Calculated properties

Mo
functional: DFT-PBE
shear modulus of a randomly oriented polycrystal: 119 GPa
isotropic modulus of elasticity E: 310 GPa
Poisson coefficient ν in the isotropic approximation: 0.303
C11: 465 GPa
C12: 160 GPa
C13: 160 GPa
expt.: shear modulus = 116 GPa (bcc), Young's modulus = 320 GPa (fiber), Poisson's ratio = 0.31 (293 K), C11 = 460 GPa (bcc, single crystal, 298 K), C12 = 176 GPa (bcc)

orthorhombic SiSe2 (space group Ibam), structure from r2SCAN with the rVV10 vdW correction
functional: G₀W₀@r2SCAN, plus r2SCAN's shift by spin-orbit coupling
computed minimum direct band gap: 3.73 eV

scheelite-type CaMoO4 (space group I4_1/a)
functional: r2SCAN+rVV10
highest Γ-point phonon frequency including LO-TO splitting: 920 cm-1

CdCl2 (space group R-3m)
functional: BLYP
remark: it relaxed far from the starting structure
volume: 49.0 A^3/atom
expt.: volume = 24.94 Å³/atom (diffraction)

alpha-LiIO3
functional: HSE06+D3
cell parameter a: 5.392 Å
lattice parameter c: 5.001 Å
expt.: a = 5.48, c = 5.17 Å (E2_3)

cubic TiBr4
functional: DFT-r2SCAN
volume: 37.9 A^3/atom
expt.: volume = 35.67 Å³/atom (diffraction)

Pd3P2S8 (space group P-3m1)
functional: revPBE+D3
cell parameter a: 6.646 Å
lattice parameter c: 7.221 Å
expt.: a = 6.836, c = 7.239 Å (diffraction)

ErPdSb (space group F-43m)
functional: PBE+D3
bulk modulus B_0: 101 GPa

B1 CeN
functional: DFT (LDA)
net spin moment: 0.00 μ_B/atom

BaHgSe2 (space group Pmc2_1), structure from r2SCAN with the rVV10 vdW correction
functional: HSE06 with spin-orbit coupling
computed minimum direct band gap: 1.53 eV
expt.: band gap = 1.56 eV (optical diffuse reflectance spectroscopy)

InSb2Se4Br (space group C2/m)
functional: HSEsol
volume: 27.1 A^3/atom
expt.: volume = 27.35 Å³/atom (293 K, diffraction)

CsYCdSe3 (space group Cmcm)
functional: DFT-HSE06
computed minimum direct band gap: 3.10 eV
expt.: optical gap = 2.54 eV (for light along the 11.1 Å axis, at an unstated temperature, by optical absorption, on a single crystal)

LaOs4Sb12 (space group Im-3)
functional: r2SCAN+rVV10
cohesive energy (E_c): 4.51 eV/atom

Ba5In4Te4S7 (space group Imm2)
functional: DFT-PBE
cell parameter a: 4.421 Å
unit-cell edge length b: 39.710 Å
lattice parameter c: 7.467 Å
expt.: a = 4.376, b = 39.11, c = 7.345 Å (293 K, diffraction, on the paper's own axes)

rock-salt MnO (space group Fm-3m)
functional: RPBE
E_form: -1.25 eV/atom
expt.: formation enthalpy = -385.2 kJ/mol (powder, tabulated thermochemical value)

α-MnS (space group Fm-3m)
functional: BEEF-vdW
cell parameter a: 5.213 Å
expt.: a = 5.224 Å (α, 299 K, synthetic)

AgPd(IO3)3 (space group P-1), at the r2SCAN geometry
functional: r2SCAN with independent particles and HSE06's gap, where absorption reaches 1 per μm
remark: by direct transitions alone, 0.06 eV above the indirect gap
computed optical gap E_opt: 3.37 eV

Na3MoO4Cl (space group P4/nmm)
functional: DFT-HSE06
E_form: -2.05 eV/atom

AgBiP2S6 (space group P-1), structure from r2SCAN with the rVV10 vdW correction
functional: HSE06 with spin-orbit coupling
computed bandgap energy: 1.56 eV
expt.: band gap = 1.7 eV (powder, 295 K, diffuse reflectance)

lacunar spinel GaNb4S8
functional: BEEF-vdW
cell parameter a: 10.098 Å
expt.: a = 9.985 Å (293 K, diffraction)

Ba2BiFeS5 (space group Pnma)
functional: HSEsol
computed minimum direct band gap: 2.21 eV
expt.: band gap = 1.28 eV (orthorhombic Pnma, powder, UV-vis-NIR absorption)

TeCl4 (space group C2/c)
functional: HSE06, corrected for spin-orbit coupling
remark: it relaxed far from the starting structure
E_form: -0.62 eV/atom
expt.: formation enthalpy = -323.84 kJ/mol (298 K)

α-V2O5 (space group Pmmn)
functional: revPBE
remark: it relaxed far from the starting structure
cell parameter a: 3.602 Å
unit-cell edge length b: 11.414 Å
lattice parameter c: 6.743 Å
expt.: a = 11.52 Å (oP14, on the paper's own axes)

zircon GdVO4
functional: vdW-DF3-opt2
volume: 13.8 A^3/atom
expt.: volume = 13.63 Å³/atom (diffraction)

Tl3PS4 (space group Pnma)
functional: optB86b-vdW
computed bandgap energy: 1.89 eV
expt.: band gap = 2.0 eV (from S K emission and absorption edges, error 0.2 eV, X-ray emission and absorption)

PbVO3Cl (space group Pnma)
functional: vdW-DF2
cell parameter a: 10.495 Å
unit-cell edge length b: 5.414 Å
lattice parameter c: 7.409 Å
expt.: a = 10.022, b = 5.288, c = 7.171 Å (single crystal, 153 K, single-crystal X-ray diffraction, on the paper's own axes)

312 MAX phase Ti3GeC2
functional: r2SCAN+D3
E_form: -0.98 eV/atom

Mg3Sb2 (space group P-3m1), on the r2SCAN+rVV10 structure
functional: r2SCAN0
computed bandgap energy: 1.48 eV
expt.: band gap = 0.82 eV (0 K)

Mo2N (space group I41/amd)
functional: DFT-PBEsol
shear modulus of a randomly oriented polycrystal: 106 GPa
isotropic modulus of elasticity E: 287 GPa
Poisson coefficient ν in the isotropic approximation: 0.352
C11: 604 GPa
C12: 147 GPa
C13: 248 GPa
expt.: Mo2N (fcc, Fm-3m): Young's modulus = 401 GPa (film, nanoindentation)

molybdite (MoO3)
functional: vdW-DF-cx
remark: without LO-TO splitting
highest-frequency Γ mode without LO–TO splitting: 1027 cm-1
expt.: highest zone-centre phonon = 996 cm⁻¹ (orthorhombic alpha, 300 K, micro-Raman)

columbite CaNb2O6
functional: SCAN
volume: 12.4 A^3/atom
expt.: volume = 12.41 Å³/atom (diffraction)

Cr2GeC MAX phase (space group P63/mmc)
functional: DFT-r2SCAN
E_form: -0.04 eV/atom